{"compound": "β-HfMo₂O₈", "space_group": "C2/c", "system": "+2% (001) biaxial strain", "method": "DFT-HSE06", "calculated band gap Eg [eV]": 4.32}
{"compound": "Tl2HSBr", "space_group": "P21/m", "method": "DFT-r2SCAN", "lattice parameter a [Å]": 6.610, "unit-cell parameter b [Å]": 4.660, "cell length c [Å]": 9.398, "density [g/cm3]": 6.375, "mean distance to the closest neighbouring atom [Å]": 2.396, "∠(a, c) of the conventional cell [deg]": 110.1}
{"compound": "NbRu₇", "space_group": "P-6m2", "method": "DFT-r2SCAN", "calculated band gap Eg [eV]": 0.00}
{"compound": "ZrTiSe₅S", "space_group": "Pm", "method": "rVV10", "average DOS within approximately ±0.4 eV of the Fermi level [states/eV per atom]": 0.151, "arithmetic mean of the Voigt and Reuss shear moduli [GPa]": 20.25, "Hill-averaged Young's modulus [GPa]": 51.36, "highest Γ-point phonon frequency of the simulation cell [cm⁻¹]": 401.4, "energy relative to the composition-weighted average of ZrTiS₆ and ZrTiSe₆ in their Pm forms [meV/atom]": 10.99, "VRH Poisson's ratio": 0.268}
{"compound": "Ti₃ZrC₂As₂", "space_group": "P3m1", "method": "PET-OMat-S (machine-learned potential)", "volume per atom [A^3/atom]": 14.1}
{"compound": "CdMg₂Te₃", "space_group": "Imm2", "method": "DFT-PBEsol", "volume per atom [A^3/atom]": 33.6}
{"compound": "B₃PAsSb", "space_group": "P3m1", "method": "MACE-MPA-0 (machine-learned potential)", "arithmetic mean of the Voigt and Reuss shear moduli [GPa]": 63.63, "Hill-averaged Young's modulus [GPa]": 166.5, "C11 [GPa]": 230.3, "C12 [GPa]": 97.54, "C13 [GPa]": 92.73, "C33 [GPa]": 281.6}
{"compound": "ordered WS₀.₇₅Se₁.₂₅", "space_group": "P3m1", "system": "ε_biax = +2.4% in the (0001) plane, all other strains zero", "method": "GFN1-xTB (tight binding)", "remark": "doubtful: it relaxed to a cell whose proportions differ from the given one's by over 8%", "elastic strain energy [meV/atom]": 13.59, "average of the two in-plane principal stresses (tension taken as positive) [GPa]": 4.783}
{"compound": "Mg₂ZnHgS₄", "space_group": "P-42m", "method": "DFT-PBEsol", "bulk modulus [GPa]": 63}
{"compound": "BS", "space_group": "Fmm2", "method": "HSE06+D3", "volume per atom [A^3/atom]": 13.9}
{"compound": "AgInGa₄S₄Se₄", "space_group": "P-42m", "method": "DFT-HSE06", "volume per atom [A^3/atom]": 24.5}
{"compound": "Ca₂Rh₃Al", "space_group": "R-3m", "method": "DFT-PBEsol", "volume per atom [A^3/atom]": 17.4}
{"compound": "Cs₂SnHgBr₆", "space_group": "R-3", "system": "+1.2% (0001) biaxial strain", "method": "SCAN", "calculated band gap Eg [eV]": 0.42}
{"compound": "BiSBr", "space_group": "P2₁/m", "method": "DFT (LDA)", "calculated Eg^dir [eV]": 1.517, "lab value": "BiSBr (Pnma): smallest direct gap 2.03 eV (film, photothermal deflection spectroscopy)"}
{"compound": "Ca3ZnAl3Sn2", "space_group": "P-62m", "method": "r2SCAN+D3(BJ)", "average DOS within approximately ±0.2 eV of the Fermi level [states/eV per atom]": 0.329}
{"compound": "BaMgAg₂", "space_group": "R-3m", "method": "DFT-PBEsol", "average DOS within approximately ±0.2 eV of the Fermi level [states/eV per atom]": 0.533, "mean magnitude of the group velocity on the Fermi surface [10⁵ m/s]": 5.952, "arithmetic mean of the Voigt and Reuss shear moduli [GPa]": 17.70, "Hill-averaged Young's modulus [GPa]": 45.66, "C11 [GPa]": 75.17, "C12 [GPa]": 32.23}
{"compound": "Li₂CaTiO₄", "space_group": "I-42m", "method": "rigid-ion Morse (force field)", "min. optical phonon freq. at Γ (imag. as negative) [cm⁻¹]": 177.0}
{"compound": "KNa2Au3SbP", "space_group": "R3m", "system": "+1.6% biaxial strain in the (0001) plane", "method": "PET-OMat-S (machine-learned potential)", "min. optical phonon freq. at Γ (imag. as negative) [cm⁻¹]": 32.37}
{"compound": "LaAu₂Al", "space_group": "R-3m", "method": "DFT-PBEsol", "average DOS within approximately ±0.2 eV of the Fermi level [states/eV per atom]": 0.808, "mean magnitude of the group velocity on the Fermi surface [10⁵ m/s]": 4.469, "arithmetic mean of the Voigt and Reuss shear moduli [GPa]": 27.43, "Hill-averaged Young's modulus [GPa]": 74.92, "C11 [GPa]": 148.2, "C12 [GPa]": 76.27}
{"compound": "SnSi₂Ge₃", "space_group": "I-4m2", "system": "under uniaxial strain of +2% in the [001] direction", "method": "LC-ωPBE", "calculated band gap Eg [eV]": 4.93}
{"compound": "Ba₃Sc₂Cu₂O₅S₂", "space_group": "I4/mmm", "method": "DFT-PBEsol", "Debye temperature (elastic) [K]": 387.4}
{"compound": "CaF₂", "space_group": "Pnma", "method": "HSE06+BSE", "ground-state direct-exciton binding energy [eV]": 1.357, "spectral position of the lowest-energy bright exciton [eV]": 8.664, "refractive index at λ = 589 nm from the Bethe–Salpeter equation": 1.567, "lab value": "CaF2 (Fm-3m): exciton binding energy 1 eV (single crystal, from exciton peak to conduction band bottom, spectra accuracy about 0.6 eV, X-ray emission/quantum yield spectra); CaF2 (fluorspar, Fm-3m): refractive index 1.434 (at 589 nm)"}
{"compound": "MgCu4P2", "space_group": "P42/mnm", "method": "DFT-r2SCAN", "calculated band gap Eg [eV]": 0.00}
{"compound": "Ga₅NAs₄", "space_group": "I-4", "method": "DFT-HSE06", "calculated band gap Eg [eV]": 1.17}